At the HSE06@PBE level, the (0001) surface of alpha-quartz GeO2 (space group P3221) (9.6 Å film) shows a computed bandgap of 5.11 eV. In experiments on bulk GeO2 (hexagonal, quartz type, P3121), the band gap is 6.6 eV. At the DFT-PBEsol level, NbPSe (space group Immm) shows an a-axis length of 3.429 Å, a unit-cell edge length b of 4.806 Å, a lattice parameter c of 12.40 Å, a density ρ of 6.596 g/cm3, an average nearest-neighbour interatomic distance of 2.507 Å and a minimum nearest-neighbour distance of 2.265 Å. Measurements on NbPSe (Immm) find a = 3.462, b = 4.821, c = 12.33 Å (diffraction, on the paper's own axes). At the optB86b-vdW level, AlGaN₂ (11-20) (space group R3m) (9.4-Å-thick slab) (remark: doubtful: it includes the strain energy of another functional's geometry) shows a surface formation energy of 2.35 J m⁻². According to optB88-vdW, a freestanding sheet of GeSe₂ (space group P-3m1) (1-layer) has a DOS near E_F (about ±0.2 eV) of 0.315 states/eV per atom. According to DFT-PBE, a neutral Si vacancy in alpha-quartz SiO2 (space group P3121) (27-atom cell) has an average outward displacement of the defect's nearest neighbors of -0.096 Å and a maximum atomic displacement in the host lattice of 0.461 Å. At the PET-OMat-S (machine-learned potential) level, Ta (001) (space group Im-3m) (4.9-Å-thick slab) shows a surface formation energy of 2.42 J m⁻². In the lab, Ta (Im-3m) shows a mean surface energy of 2.5 J/m² (solid-vapor, at the melting point). According to DFT-PBEsol, Ge substituting for Al (next to 2 Ag, 6 Al and 4 Cu) in AgCuAl2 (space group P2/m) (under +2.4% of biaxial strain in the (001) plane (on the ordered crystal's own axes), 25% Ge) has a DOS near E_F (about ±0.4 eV) of 0.341 states/eV per atom. According to DFT (r2SCAN), the (10-10) surface of TiPdGe (space group P-62m) (7.6 Å film) has a DOS near E_F (about ±0.2 eV) of 0.631 states/eV per atom. According to DFT-PBE, SiGe (010) (space group Imm2) (film thickness: 5.9 Å, termination: H) has a computed bandgap of 1.57 eV. In the lab, Si0.5Ge0.5 (alloy, amorphous) shows an optical gap of 1.43 eV (film, hydrogenated a-Si,Ge:H, about 50 at.% Ge, magnetron sputtered, Tauc plot). At the PBE0@PBE level, the (100) surface of Zn3S2Se (space group Imm2) (7.7 Å film) shows a CBM depth below vacuum of 2.91 eV. At the PET-OMAD-S+D3(BJ) (machine-learned potential) level, AlGa₄Sb₅ (space group R3m) shows an arithmetic mean of the Voigt and Reuss shear moduli of 26.48 GPa, an aggregate Young's modulus Y (VRH) of 68.22 GPa, a c11 of 95.00 GPa, a c12 of 36.01 GPa, a c13 of 29.77 GPa and a c33 of 101.6 GPa. According to DFT-PBE, a substitutional silicon impurity at the antimony site (SiSb) in famatinite-type Cu₃SbSe₄ (1 in every 4 substituted) has a substitution energy of -0.79 eV. According to HSE06+D3(BJ), SnCs₂I₆ double perovskite (111) (20.0-Å-thick slab) has a computed bandgap of 0.93 eV. According to rev-vdW-DF2, a substitutional silver impurity at the platinum site (AgPt) in MnP-type PtSi (with 12.5% silver) has a DOS near E_F (about ±0.4 eV) of 0.285 states/eV per atom. At the EAM (force field) level, AlCu (space group R-3m) shows a cell volume per atom of 13.0 Å3/atom. In the lab, AlCu (C2/m) shows a volume of 14.03 Å³/atom (diffraction). At the HSE06@PBE level, AlGaO₃ (11-20) (space group R-3) (9.9-Å-thick slab) shows an ionization potential (IP) of 8.41 eV. At the DFT (r2SCAN) level, PdCo3 (space group P-6m2) shows a DOS near E_F (about ±0.4 eV) of 0.751 states/eV per atom, a degree of spin polarisation around E_F of -65.14 % and a maximum local spin moment of 1.977 Bohr magnetons. At the revPBE level, Al₃As₂P (space group Cmc2₁) shows a cell volume per atom of 22.9 Å3/atom. According to DFT-PBEsol, a substitutional selenium impurity at the nitrogen site (SeN) (next to 2 Ga and 2 In) in GaIn₂N₂As (space group C2) (1 in every 10 substituted) has a substitution energy of -0.98 eV. According to DFT-PBE, the (001) surface of TiB (space group Pnma) (9.1 Å film) has an average nearest-neighbour interatomic distance of 2.025 Å, a film thickness t from the outermost nuclear positions of 8.043 Å and a minimum nearest-neighbour distance of 1.744 Å. According to DFT (r2SCAN), InSb (110) (7.0-Å-thick slab) has a surface formation energy of 0.47 J m⁻². According to vdW-DF-cx, Cu₂Co₃ (001) (space group Immm) (12.6-Å-thick slab) has a computed bandgap of 0.00 eV. At the DFT-PBEsol level, SnPbSSe (11-20) (space group R3m) (6.3-Å-thick slab) shows a CBM depth below vacuum of 4.00 eV. At the r²SCAN+rVV10 level, Ti2S3Se (space group P3m1) (remark: doubtful: the average over energy may be far from the value at the Fermi level itself, and can even change the other way) shows a DOS near E_F (about ±0.4 eV) of 0.270 states/eV per atom. At the DFT-PBE level, a neutral missing sulfur atom (VS) (site 2 of 2) in Pb₄S₂SeTe (space group P2/m) (32-atom simulation cell, with respect to the elemental phases) (remark: doubtful) shows an E_form of 2.03 eV. According to revPBE, a substitutional phosphorus impurity at the arsenic site (PAs) in tetragonal Fe₂BaAs₂ (with 25% phosphorus) (remark: doubtful) has a DOS near E_F (about ±0.4 eV) of 0.732 states/eV per atom. According to DFT (r2SCAN), a neutral missing selenium atom (VSe) in Cd₂Mg₂SeTe₃ (space group Pmmm) (32-atom simulation cell, with respect to the elemental phases) has an E_form of 2.67 eV. According to DFT (r2SCAN), a freestanding sheet of PbSi₃C₃Sn (space group P3m1) (2-layer) (remark: doubtful: the k-mesh, or the interpolation on it, may be too coarse) has a DOS near E_F (about ±0.2 eV) of 0.183 states/eV per atom. At the EAM (force field) level, NiPd (space group C2/m) shows an arithmetic mean of the Voigt and Reuss shear moduli of 44.43 GPa, an aggregate Young's modulus Y (VRH) of 121.7 GPa, a ν_H of 0.369, a polycrystalline longitudinal elastic wave velocity v_l of 4.528 km/s, a v_t (polycrystal) of 2.062 km/s and a Debye temperature derived from elastic moduli of 293.4 K. At the PBE+D3(BJ) level, a freestanding sheet of MoSTe (space group R3m) (2-layer) (remark: doubtful) shows a workfunction of 5.85 eV. At the DFT-PBE level, WIn₂O₆ (001) (space group P4₂/mnm) (9.6-Å-thick slab) shows an average nearest-neighbour interatomic distance of 1.974 Å, a film thickness t from the outermost nuclear positions of 7.736 Å and a minimum nearest-neighbour distance of 1.893 Å. According to DFT-PBEsol, Mg2Si2AsP3 (space group C2) has a directional harmonic mean hole mass ⟨1/m_h*⟩⁻¹ of 0.308 m0, an arithmetic mean of the Voigt and Reuss shear moduli of 30.47 GPa, an aggregate Young's modulus Y (VRH) of 80.07 GPa, a maximum zone-centre vibrational frequency of the computational cell of 473.8 1/cm, a ΔE_mix vs. I-42d MgSiP₂ and I-42d MgSiAs₂ of 2.137 meV atom⁻¹ and a ν_H of 0.314.